First-principles data

r2SCAN predicts that tetragonal BaLa$_5$Te$_8$ (I-4) has a cell volume per atom of 34 Å³/atom.

r2SCAN+D3(BJ) predicts that orthorhombic TiBr$_2$I$_2$ (Cmmm) has a cell volume per atom of 32 Å³/atom.

PET-OMAD-S (machine-learned potential) gives MgCd2O3 (P3m1) a cell volume per atom of 15 Å³/atom.

PBEsol gives monoclinic Pb$_4$Te$_2$SSe (Cm) a cell volume per atom of 37 Å³/atom.

LDA predicts that monoclinic Li$_2$SnGeS$_4$ (Cm) has a cell volume per atom of 20 Å³/atom.

r2SCAN+rVV10 gives trigonal WNb$_2$S$_2$Se$_2$Te$_2$ (P3m1) a cell volume per atom of 23 Å³/atom.

PET-MAD-S 1.6 (machine-learned potential) gives CsTaBr6 (R-3) a cell volume per atom of 38 Å³/atom.

B1WC gives cubic BeTiIrAl (F-43m) a cell volume per atom of 13 Å³/atom.

PBEsol gives tetragonal Ag$_2$InGaTe$_4$ (I-42m) a cell volume per atom of 31 Å³/atom.

r2SCAN gives orthorhombic Nb$_6$Mo$_5$Al (Immm) a cell volume per atom of 17 Å³/atom.

In the lab, C4F12O5Sb2 (C2/c) shows a volume of 14.76 Å³/atom (diffraction). r2SCAN+D4 predicts that C4F12O5Sb2 (C2/c) has a cell volume per atom of 14 Å³/atom.

Measurements on CO2 (Pa-3) find a volume of 14.82 Å³/atom (150 K, diffraction). r2SCAN+D4 gives tetragonal CO$_2$ (P4$_2$/mnm) a cell volume per atom of 14 Å³/atom.

Experiment gives CuInSe2 (I-42d) a volume of 24.24 Å³/atom (diffraction). PET-OMat-S (machine-learned potential) gives orthorhombic CuInSe$_2$ (Cmmm) (P2/m atomic arrangement with 67% mixed pairs) a cell volume per atom of 22 Å³/atom.

PET-OMat-S (machine-learned potential) gives orthorhombic LaY$_2$RhPd$_2$Al$_3$ (Amm2) a cell volume per atom of 21 Å³/atom.

In experiments on unstrained AgInSe2 (I-42d), the volume is 27.27 Å³/atom (diffraction). PBEsol gives rhombohedral AgInSe$_2$ (R-3m) (uniaxial strain ∥ [11-20]: -1%) a cell volume per atom of 22 Å³/atom.

r2SCAN+D3(BJ) gives Si4GeSSe9 (Cm) a cell volume per atom of 21 Å³/atom.

PET-MAD-S 1.6 (machine-learned potential) predicts that IrTi4Al5 (P4/mmm) has a cell volume per atom of 16 Å³/atom.

rev-vdW-DF2 predicts that NaHSe (P4mm) has a cell volume per atom of 25 Å³/atom.

PBEsol gives Mn4Co5 (I4/mmm) (+3.6% uniaxial strain along [100]) a cell volume per atom of 11 Å³/atom.

GAM predicts that trigonal VNb$_3$C$_2$N$_2$ (P3m1) has a cell volume per atom of 11 Å³/atom.

PBEsol gives cubic TaMnCoAl (F-43m) ((110) plane strained biaxially by +0.8%) a cell volume per atom of 13 Å³/atom.

In the lab, Mo (Im-3m) shows a volume of 15.58 Å³/atom (diffraction). r2SCAN-L gives face-centered cubic Mo a cell volume per atom of 16 Å³/atom.

optB88-vdW gives rhombohedral KBiSn$_2$O$_6$ (R3) a cell volume per atom of 14 Å³/atom.

PBEsol predicts that Mg2SnHg2S5 (R3m) (at 12 GPa) has a cell volume per atom of 18 Å³/atom.

PET-OMat-S (machine-learned potential) gives orthorhombic ordered Ge$_{0.5}$Si$_{0.5}$O$_2$ (C222$_1$) ((010) plane strained biaxially by +1.5%) a cell volume per atom of 16 Å³/atom.

PBEsol predicts that rhombohedral LaY$_3$Zn$_3$Ga (R-3m) (R-3m atomic arrangement with 50% mixed pairs) has a cell volume per atom of 23 Å³/atom.

r2SCAN+rVV10 gives trigonal SnHfMoS$_6$ (P3m1) (under an applied pressure of 2 GPa) a cell volume per atom of 20 Å³/atom.

r2SCAN+rVV10 predicts that orthorhombic ordered SnS$_{0.75}$Se$_{0.25}$ (Amm2) (under an applied pressure of 6 GPa) has a cell volume per atom of 22 Å³/atom.

PBEsol predicts that antifluorite Mg$_2$C ((001) plane strained biaxially by -2.25%) has a cell volume per atom of 13 Å³/atom.

WC predicts that Ta2Ir (I4/mmm) has a cell volume per atom of 17 Å³/atom.

PBEsol predicts that tetragonal LiGaCl$_4$ (I-4) has a cell volume per atom of 27 Å³/atom.

PET-OMat-S (machine-learned potential) gives orthorhombic Nb$_3$SnC (Cmcm) ((100) plane strained biaxially by +2%) a cell volume per atom of 17 Å³/atom.